Computed values

[PET-MAD-S 1.6+D3(BJ) (machine-learned potential)] Ga2AlP3 (P3m1): elastic constant C44 = 43.04 GPa, Poisson's ratio (Hill average) = 0.251, Vickers hardness (empirical estimate) = 7.414 GPa, longitudinal speed of sound in a polycrystal = 6.416 km/s, transverse speed of sound in a polycrystal = 3.702 km/s, elastic Debye temperature = 450.5 K
[RPBE] B2 ScCd (Pm-3m): elastic constant C44 = 56.53 GPa, Poisson's ratio (Hill average) = 0.275, longitudinal speed of sound in a polycrystal = 4.374 km/s, transverse speed of sound in a polycrystal = 2.436 km/s, elastic Debye temperature = 284.6 K
[PET-OMAD-S (machine-learned potential)] Mg4SSeTe2 (R3m): elastic constant C44 = 11.19 GPa, Poisson's ratio (Hill average) = 0.354, longitudinal speed of sound in a polycrystal = 4.182 km/s, transverse speed of sound in a polycrystal = 1.990 km/s, elastic Debye temperature = 218.0 K
[PET-MAD-S 1.6 (machine-learned potential)] SnSi4CGe4 (R3m, no. 160): elastic constant C44 = 42.41 GPa, Poisson's ratio (Hill average) = 0.280, Vickers hardness (empirical estimate) = 6.312 GPa, longitudinal speed of sound in a polycrystal = 5.608 km/s, transverse speed of sound in a polycrystal = 3.101 km/s, elastic Debye temperature = 376.6 K
[PBE] elemental rhodium (Rh) (Fm-3m, no. 225): elastic constant C44 = 187.5 GPa, Poisson's ratio (Hill average) = 0.250, longitudinal speed of sound in a polycrystal = 6.197 km/s, transverse speed of sound in a polycrystal = 3.578 km/s, elastic Debye temperature = 489.9 K [lab value: C44 184.1 GPa (single crystal, 300 K), Poisson's ratio 0.27, longitudinal speed of sound 6194 m/s (fcc), transverse speed of sound 3470 m/s, or 3.47 km/s, Debye temperature 480 K (low-temperature value)]
[PBEsol] fcc elemental ruthenium: elastic constant C44 = 272.2 GPa, Poisson's ratio (Hill average) = 0.252, longitudinal speed of sound in a polycrystal = 7.048 km/s, transverse speed of sound in a polycrystal = 4.057 km/s, elastic Debye temperature = 562.6 K [lab value: Ru (P63/mmc): longitudinal speed of sound 6530 m/s, Debye temperature 600 K (0 K); Ru (hcp, P63/mmc): Poisson's ratio 0.25 (298 K, annealed), transverse speed of sound 3740 m/s]
[PET-OMat-S (machine-learned potential)] InBNAs (R3m, no. 160): elastic constant C44 = 26.08 GPa
[SevenNet-0 (machine-learned potential)] CaMnIrP2 (I-4m2, no. 119): elastic constant C44 = 44.96 GPa
[PET-OMat-S (machine-learned potential)] Ti2CrB2 (P4/mbm, no. 127): elastic constant C44 = 182.6 GPa, Poisson's ratio (Hill average) = 0.195, longitudinal speed of sound in a polycrystal = 9.107 km/s, transverse speed of sound in a polycrystal = 5.607 km/s, elastic Debye temperature = 835.4 K
[PBEsol] Li3Zn (Fm-3m, no. 225), on the lattice of Li3Au: elastic constant C44 = 24.01 GPa, Poisson's ratio (Hill average) = 0.348
[SevenNet-l3i5 (machine-learned potential)] MgZnSi2O6 (R3, no. 146): elastic constant C44 = 58.38 GPa, Poisson's ratio (Hill average) = 0.288, longitudinal speed of sound in a polycrystal = 8.390 km/s, transverse speed of sound in a polycrystal = 4.575 km/s, elastic Debye temperature = 725.4 K
[MACE-MPA-0+D3(BJ) (machine-learned potential)] Sb2Te2S (R3m, no. 160): elastic constant C44 = 28.50 GPa, Poisson's ratio (Hill average) = 0.321